First-principles data

1. ScC$_{6}$As (space group P6$_{3}$mc): TASK calculated E$_{g}$,dir^TASK − E$_{g}$,fund^TASK 0.00 eV
2. Ni$_{5}$Ag$_{7}$Zn$_{2}$Al$_{2}$Ge$_{2}$ (space group P4/mmm): r2SCAN average volume per atom 14.1 Å³ per atom
3. CuBS2 (space group I-42d): HSE06 calculated bandgap 2.74 eV; vs expt.: optical gap = 3.61 eV (at an unstated temperature, by diffuse reflectance, on a powder)
4. LaNb3S6 (space group P6322), temperature: 300: r²SCAN+rVV10 lattice contribution to the c-axis thermal conductivity at room temperature from Boltzmann transport theory at the r2SCAN level 4.18 W/(m K)
5. beryllium bromide (BeBr$_{2}$) (space group P4$_{2}$/nmc): r²SCAN+rVV10 calculated bandgap 4.67 eV
6. Tl2PtSiS4 (space group I4/mcm): a learned potential, on a structure that the potential relaxed and DFT didn't volume of the MLFF-optimized structure without DFT optimization 22.62 Å³ per atom, ΔE$_{f}$ with both energy and relaxation from an ML potential instead of DFT -0.565 eV atom⁻¹, MLIP energy above competing phases (MLIP-relaxed structure, no DFT relaxation) 24 meV per atom
7. Mn$_{3}$NiSb$_{4}$ (space group P6$_{3}$/mmc): r2SCAN average volume per atom 20.1 Å³ per atom
8. Li$_{2}$Zr$_{3}$N$_{4}$ (space group R$\bar{3}$m): a calculation of the electrons' pair interaction (RPA screening on LDA's bands, with Morel-Anderson retardation) Coulomb pseudopotential μ* for a phonon energy of 25 meV 0.11